Simulation summary

- NiSe in Pca21: r²SCAN net magnetic moment 0.0 μB/atom
- Li4Cu2Se3 in I-4m2: r2SCANh computed band gap 2.3 eV
- Tm2In in P63/mmc, compare: mixture: LDA (remark: 4f levels left out) volume in LDA 24.70 Å³ per atom, formation energy in LDA -0.403 eV per atom; vs measured: volume = 26.58 Å³/atom (diffraction)
- Sr2Ca3B3N6 in Fmmm: r2SCAN+rVV10 net magnetic moment 0.0 μB/atom
- V(OH)F in Pmn21: r²SCAN formation energy -2.1 eV/atom
- PSF3 in R3m: r2SCAN+D4 net magnetic moment 0.0 μB/atom
- CuBS3 in Cc: r²SCAN net magnetic moment 0.0 μB/atom
- ordered Sr0.25Ca0.75 in Fm-3m: PBE formation energy 0.0 eV/atom